r2SCAN run on BaMg3 [#225], (110) surface plane, 11.0 Å film finished: surface energy γ = 0.48 J/m²
HSE06+D3(BJ) run on Lu2SnCl2 [#164], two-dimensional (2D) nanosheet, 2 layers finished: calculated band gap E_g = 0.00 eV
PBEsol run on Nb3Ru4Cu [I4/mmm], (100) surface, 6.6 Å film finished: calculated band gap E_g = 0.00 eV
MACE-MPA-0 (machine-learned potential) run on CdZn7S7Se [#6], neutral native S interstitial, 32-atom cell, from the pure elements (remark: doubtful) finished: formation energy = 1.81 eV
r2SCAN run on RbK3Na2As2 [#156], neutral vacant Na site (site 1 of 2), 32-atom cell finished: net spin magnetic moment per cell = 1 μ_B, maximum atom-resolved spin moment = 0.236 μ_B
rVV10 run on AgCu2BiSe4 [#42] finished: mean density of states in a window of roughly ±0.4 eV centred on E_F = 0.644 states/eV per atom
rVV10 run on VSe2 [R3m], sheet, 2 layers finished: workfunction = 5.43 eV [experiment: VSe2 (P-3m1): work function 5 eV (film, 1 layer, 300 K, synchrotron photoemission)]
PET-MAD-S 1.6 (machine-learned potential) run on Fr2NiH2F2 [#69] (remark: doubtful: it relaxed to a cell whose proportions differ from the given one's by over 8%) finished: highest phonon frequency at q = 0 for the cell used in the calculation = 1785 cm⁻¹, ΔH_mix relative to Fr2NiH4 (I4/mmm) and Fr2NiF4 (I4/mmm) = 8.383 meV/atom
PBEsol run on Hg2Zn5S6Se [#1], neutral vacant Hg site (next to 4 S), 28-atom cell finished: calculated largest gap near E_F = 1.180 eV, calculated energy gap between occupied and unoccupied states = 0.000 eV
r2SCAN run on Cd4Zn2S3Te3 [#1], neutral vacant Cd site (site 3 of 4), 24-atom cell finished: average outward relaxation of the first-neighbor shell around the defect = -0.141 angstrom, largest atomic shift in the host crystal = 0.400 angstrom
r2SCAN+rVV10 run on ZnCdMnNbO6 [#1] finished: E_form = -2.14 eV/atom
HSE06 run on AgCu2GaS4 [#121], Si-for-Ga substitution, 1 in 4 finished: substitution energy = -0.79 eV